Calculated properties

crystal, space group, case, method, calculated bandgap energy [eV], experimental value
rocksalt CaO, Fm-3m, under 4 GPa pressure, GW (G0W0@PBE), 5.9, "CaO (Fm-3m) at ambient pressure: band gap 6.9 eV (direct, from optical data)"
rhombohedral KLaS2, R-3m, -, GW (G0W0@PBEsol), 4.0, "KLaS2 (R-3m): band gap 3.82 eV (doped, band edge in photoluminescence excitation)"
cubic ReO3, Pm-3m, -2.25% uniaxial strain along [110], RPBE, 0.0, "unstrained ReO3 (Pm-3m): band gap 0 eV (a metal, no gap)"
rock-salt RbH, Fm-3m, -, HSE06 hybrid DFT, 3.9, "band gap 4.91 eV (powder, optical transmission)"
rocksalt NaBr, Fm-3m, -, WC, 4.1, "band gap 7.5 eV (rock-salt, approximate)"
hexagonal RuIr, P-6m2, -, DFT (PBEsol), 0.0, -
perovskite KMgF3, Pm-3m, under 9 GPa pressure, HSE06@PBE, 10.3, -
rhombohedral K4CdP2, R-3m, -, PBE0@PBE, 2.1, -